| crystal | symmetry | system | experimental value | functional | remark | result |
|---|---|---|---|---|---|---|
| Ga3AlN2As2 | #6 | - | - | r2SCAN meta-GGA | - | distance from arsenic to the closest atom in its first coordination shell 2.366 Å; longest As bond length in the first coordination shell 2.449 Å |
| NbWMoSe6 | #8 | under an applied pressure of 3 GPa | - | rVV10 | - | mean density of states in a window of roughly ±0.2 eV centred on EF 0.429 states/eV per atom |
| C10H8BrN3O2 | #11 | - | - | evGW@r²SCAN | - | calculated Eg 5.67 eV |
| Cu2GeSe3 (copper germanium selenide) | #9 | - | band gap 0.81 eV (300 K, optical absorption edge) | HSE06 hybrid DFT | - | calculated min. direct gap 0.498 eV |
| VS | Pnma | -2.4% biaxial strain in the (010) plane, other dimensions held | - | r2SCAN meta-GGA | - | average distance from each atom to its closest neighbor 2.293 Å; distance from sulfur to the closest atom in its first coordination shell 2.293 Å; longest S bond length in the first coordination shell 2.447 Å |
| Gd3Si2 | P4/mbm | - | - | GGA-PBEsol | without LO-TO splitting | highest Γ-point phonon frequency 354 cm⁻¹ |
| Lu2VNiO6 | R-3 | on the lattice of La2VNiO6 | - | HSE06 hybrid DFT | - | largest on-site spin moment 1.724 μB |
| Pd2CrTe4 | #12 | udud magnetic order | - | r2SCAN meta-GGA | - | calculated Eg 0.00 eV |
| HfTiLiCuSn4 | #25 | - | - | GGA-PBEsol | - | formation energy -0.28 eV per atom |
| Sr4Ag3Sn | #25 | +3% (001) biaxial strain, out-of-plane dimension fixed | - | r2SCAN meta-GGA | - | average distance from each atom to its closest neighbor 3.162 Å; distance from tin to the closest atom in its first coordination shell 2.983 Å; longest Sn bond length in the first coordination shell 2.983 Å |
| Li4CdN2 | #12 | - | - | MACE-MPA-0 (machine-learned potential) | - | compression modulus 62 GPa |
| Y5Ti3N8 | #139 | 58% unlike-species pairs, C2/m ordering | - | GGA-PBEsol | - | compression modulus 203 GPa |